Simulation summary

According to RPBE, CdSb2Sn [R3m, #160] (remark: doubtful: it includes the strain energy of another functional's geometry) has a formation energy of -0.01 eV per atom.
According to GGA-PBEsol, BiN2Th2 [I4/mmm, #139] (at p = 4 GPa) has a V/N of 21.5 Å³ per atom. Measurements on BiN2Th2 (I4/mmm) at ambient pressure find a volume of 22.62 Å³/atom (diffraction).
According to r²SCAN, a sheet of NbSSe (+4.5% uniaxial strain in its plane, at right angles to a shortest lattice vector, other dimensions held) has an average DOS within approximately ±0.2 eV of the Fermi level of 0.933 states/eV per atom.
At the GGA-PBEsol level, TaC2 [P6/mmm] shows an average DOS within approximately ±0.2 eV of the Fermi level of 0.456 states/eV per atom and an average electron speed at the Fermi level of 7.690 10⁵ m/s.
At the r²SCAN level, Ba2O9SrTi3 [Amm2, #38] (-2.25% axial strain along [100] at fixed cross-section) shows a mean NN distance of 2.066 angstrom, a minimum first-shell coordination distance d_min of Sr of 2.693 angstrom and a first-shell Sr bond distance (max.) of 2.970 angstrom.
According to r²SCAN, WMo2 [Fmmm] has a min. optical phonon freq. at Γ (imag. as negative) of 131.5 cm-1.
According to GGA-PBE, AuCoCu [P3m1, #156] (at p = 10 GPa) has a relative change in volume ΔV/V_0 of -5.465 %.
At the SevenNet-0 (machine-learned potential) level, Al3As2Sb [I-4m2, #119] (remark: without LO-TO splitting) shows a highest optical phonon frequency at Γ of 326 cm-1.
According to CHGNet 0.3.0 (machine-learned potential), anatase TiO2 [I41/amd] (+1.5% biaxial strain in the (001) plane) has a strain energy per atom of 3.770 meV atom⁻¹ and an average in-plane stress (tensile positive) of 3.401 GPa.
At the WC level, a 2D sheet of SSe3W2 shows an ionisation energy of 5.28 eV.
At the PBE+rVV10L level, NiAs-type CrSb [P6_3/mmc, #194] (+2% axial strain along [11-20] at fixed cross-section) shows an average DOS within approximately ±0.2 eV of the Fermi level of 0.562 states/eV per atom, an average electron speed at the Fermi level of 4.594 10⁵ m/s, a spin polarisation of the electronic states near the Fermi level of 34.62 % and a highest spin moment of any atom of 2.903 μB. In the lab, unstrained CrSb (hexagonal, P63/mmc) shows an ordered moment of 2.7 μB (for Cr, neutron diffraction).
According to DFT-LDA, As2Cl3P5 [Cm, #8] (remark: doubtful: it includes the strain energy of another functional's geometry) has a formation energy of -0.16 eV per atom.
At the LAK level, PtNi3Si4 [Cmmm] (remark: doubtful: it includes the strain energy of another functional's geometry) shows a formation energy of -0.10 eV per atom.
According to r²SCAN, AuInLiSn [F-43m, #216] has a formation energy of -0.19 eV per atom.
According to PET-OMat-S (machine-learned potential), CuNi2Sn [Amm2, #38] (applied [010]–[001] shear of +1.12%) has a strain energy per atom of 0.251 meV atom⁻¹ and a tangential stress of 0.533 GPa.
At the DFT-LDA level, HfO8Ti2Zr [I-4, #82] ((001) in-plane biaxial strain of +2.4%) shows a calculated energy gap of 2.87 eV.
At the HSE03 level, a sheet of GeSSe shows a calculated minimum direct energy gap of 0.801 eV.
According to r²SCAN+D4, Al4AsN3 [Cm, #8] has an average DOS within approximately ±0.2 eV of the Fermi level of 0.025 states/eV per atom.
At the PBE+U level, BiEu3Sb5 [P2_1/m, #11] shows a formation energy of -0.68 eV per atom.
At the GGA-PBE level, AlBNP [P3m1] shows a min. optical phonon freq. at Γ (imag. as negative) of 184.0 cm-1, an average high-frequency dielectric constant of 7.363 and an isotropically averaged refractive index n(λ → ∞) of 2.713.
At the GGA-PBE level, LiBiO3 [R-3] (on the lattice of LiNbO3) shows an electron band mass of 0.38 m_0.
At the GGA-PBEsol level, BiFeLa2O6 [R-3, #148] shows a density ρ of 7.434 g/cc, a mean NN distance of 2.124 angstrom, a cell parameter a of 5.984 angstrom, a unit-cell parameter c of 13.80 angstrom and a ⟨d_NN⟩ (Fe site, 6-fold coordination) of 2.026 angstrom.
According to PET-OMat-S (machine-learned potential), a 2D sheet of CaH2O2 (+3% in-plane biaxial strain) has a strain energy per atom of 7.424 meV atom⁻¹ and a mean in-plane stress (σ_xx + σ_yy)/2 (negative in compression) of 1.665 N/m.
According to rev-vdW-DF2, CdPbS2 [P-6m2, #187] has a V/N of 31.4 Å³ per atom.
At the GGA-PBEsol level, Cd2SSe [P3m1] (+1% uniaxial strain along [0001]) shows a strain energy per atom of 0.479 meV atom⁻¹ and a tension-positive uniaxial stress of 0.651 GPa.
According to GGA-PBEsol, GeMoSi [P4/mmm, #123] ((001) in-plane biaxial strain of +1.5%) has a cell parameter a of 3.291 angstrom, a unit-cell parameter c of 7.953 angstrom, a density ρ of 7.584 g/cc, a mean NN distance of 2.619 angstrom, a minimum first-shell coordination distance d_min of Si of 2.544 angstrom and a first-shell Si bond distance (max.) of 2.705 angstrom.
According to r²SCAN, a 2D sheet of AlGaTe2 (+0.8% in-plane biaxial strain) (remark: doubtful) has a conduction band minimum below the vacuum level of 3.59 eV.
At the GFN1-xTB (tight binding) level, GeSi [P3m1, #156] (at p = 4 GPa) shows a V/N of 22.1 Å³ per atom.
At the PET-OMat-S (machine-learned potential) level, Bi2RuAlO6 [R-3] shows a min. optical phonon freq. at Γ (imag. as negative) of 94.41 cm-1.
According to GGA-PBE, AlN2Sc [C2/m, #12] has a calculated energy gap of 0.88 eV.
At the GGA-PBEsol level, Ag3Cd [P6_3/mmc, #194] (+1% axial strain in the [11-20] direction) shows a cell parameter a of 5.794 angstrom, a unit-cell parameter c of 4.743 angstrom, a density ρ of 10.42 g/cc, a mean NN distance of 2.879 angstrom, a minimum first-shell coordination distance d_min of Cd of 2.896 angstrom and a first-shell Cd bond distance (max.) of 2.930 angstrom.
At the r²SCAN+SOC level, HfO8Zr3 [P4/mmm, #123] (at p = 3 GPa) shows a hole eff. mass (directional harmonic avg.) of 0.718 m_0.